Crystal	Symmetry	System	lab value	Theory	Atomic volume [Å3/atom]
Mg2PBr	R3m	-3% biaxial strain in the (11-20) plane	-	SevenNet-0 (machine-learned potential)	26
bcc Fe	Im-3m	at 4 GPa	Fe (Im-3m) at ambient pressure: volume 11.84 Å³/atom (diffraction)	GGA-PBE	11
ZrSnSi₈C₁₀	R3m	-	-	GFN1-xTB (tight binding)	12
TaSbO₅	I4mm	-	-	MACE-MPA-0 (machine-learned potential)	19
ZrGe₂SiO₈	C2	+1.5% biaxial strain in the (001) plane	-	GGA-PBE	18
NiAl₂	P-3m1	+0.5% biaxial strain in the (0001) plane	-	r2SCAN meta-GGA	14
Au2In	P63/mmc	at 15 GPa	-	GGA-PBE	18
AuBiBr4	Cmmm	-	-	PBE+D3(BJ)	33
Ge₂As₂Te₅	P-3m1	+0.8% biaxial strain in the (0001) plane	-	rev-vdW-DF2	28
WMo3S5Se3	Cm	-1.5% biaxial strain in the (100) plane	-	PET-MAD-S 1.6+D3(BJ) (machine-learned potential)	18
ordered KI₀.₅Br₀.₅	P4/mmm	-	-	LAK	40
Cs₂SeBr₆	Fm-3m	-	-	r2SCAN meta-GGA	36
Ti2ZrMoSi4	Pm	-1% uniaxial strain along [001]	-	PET-OMAD-S (machine-learned potential)	15
L21 Ni₂MgSn	-	-	volume 14.17 Å³/atom (diffraction)	MACE-MPA-0 (machine-learned potential)	15
zinc blende AlP	-	-1.2% biaxial strain in the (110) plane	-	GGA-PBE	21
SiC₄	R3m	-1% biaxial strain in the (0001) plane	-	GGA-PBE	7